Sc₄WMn₅ [No. 123], magnetic ordering: ferromagnetic | DFT-HSE06 | DOS within ~0.4 eV of E_F 0.461 states/eV per atom | spin polarization around the Fermi energy -18.50 % | highest spin moment of any atom 3.870 μ_B
C₁₇H₂₂B₁₀ [No. 2], under 4 GPa pressure | r²SCAN+D4 (remark: doubtful: the cell isn't fully relaxed) | cell volume per atom 7.6 Å³/atom [experimental value: C17H22B10 (P-1) at ambient pressure: volume = 9.63 Å³/atom (293 K, diffraction)]
Re₃S₅Se [No. 156] | DFT (LDA) | DOS within ~0.2 eV of E_F 0.980 states/eV per atom
C₁₈H₁₀Cl₂O₂Se₂ [No. 2] | r²SCAN+rVV10 | orientationally averaged effective hole mass (harmonic average) 5.683 m_0